Calculated properties

Nb₂Ni₂GeSi₃ in Pm, No. 6 by PBE → formation energy -0.34 eV/atom
AlBNSb in P-6m2 by LDA → volume 19.0 Å³/atom
indium sulfide (InS) in C2/m, No. 12, +3% biaxial strain in the (010) plane by PBE+D3(BJ) → longest distance from In to its first shell of neighbours 2.842 Å, strain normal to the (010) plane -1.766 %
tin oxide (SnO₂) in Fd3̄m, No. 227 by PBEsol → volume 29.0 Å³/atom; vs observed: SnO2 (P42/mnm): volume = 11.91 Å³/atom (diffraction)
nickel indium silicide (NiInSi) in I4mm, No. 107 by rev-vdW-DF2 → volume 16.3 Å³/atom
4H-Si in P63/mmc by LDA → volume 19.5 Å³/atom; vs observed: Si (Fd-3m): volume = 20.02 Å³/atom (298 K, diffraction)
K2AgSbI6 in Fm-3m, at 2 GPa by r²SCAN → calculated band gap 0.36 eV
magnesium cobalt oxide (MgCoO₂) in Cm, No. 8, -1% biaxial strain in the (100) plane by PBE → longest distance from Co to its first shell of neighbours 2.001 Å, strain normal to the (100) plane 1.069 %
zirconium niobium oxide (ZrNbO₄) in P4̄m2, No. 115 by LDA → density of states within about 0.2 eV of the Fermi level 0.606 states/eV per atom
lead zinc oxide (PbZnO₂) in P4/nmm, No. 129 by rev-vdW-DF2 → density 7.837 g/cm³, mean distance to the nearest neighbour 2.112 Å, lattice constant a 3.943 Å, lattice constant c 8.303 Å, mean distance from the Zn site to its 4 nearest neighbours 2.040 Å
calcium zirconium oxide (CaZrO₃) in Cm, No. 8, -1.6% biaxial strain in the (010) plane by r²SCAN → volume 12.9 Å³/atom; vs observed: unstrained CaZrO3 (Pm-3m): volume = 12.99 Å³/atom (diffraction)
Zr2Ga3Al3 in I-4m2, +1.6% biaxial strain in the (001) plane by PET-OMAD-S (machine-learned potential) → energy relative to the unstrained cell 4.835 meV/atom, mean in-plane stress, positive in tension 2.853 GPa
In₃Al₂As₂Sb₃ in Imm2, No. 44 by PET-OMat-S (machine-learned potential) → formation energy -0.17 eV/atom
MoN in P63/mmc, -0.8% biaxial strain in the (10-10) plane by PET-OMat-S (machine-learned potential) → volume 10.0 Å³/atom; vs observed: unstrained MoN (P63mc): volume = 10.01 Å³/atom (diffraction)
potassium scandium tin oxide (KScSn₂O₆) in Pmm2, No. 25, -0.75% biaxial strain in the (010) plane by PBE → mean electron effective mass 0.29 m_e
tin zinc oxide (SnZnO₂) in P4mm, No. 99 by PBE+D3(BJ) (remark: doubtful: the cell is unstable against strain in DFT) → elastic constant C11 90.53 GPa, elastic constant C12 84.05 GPa, elastic constant C13 9.25 GPa, elastic constant C33 20.15 GPa, elastic constant C44 -5.26 GPa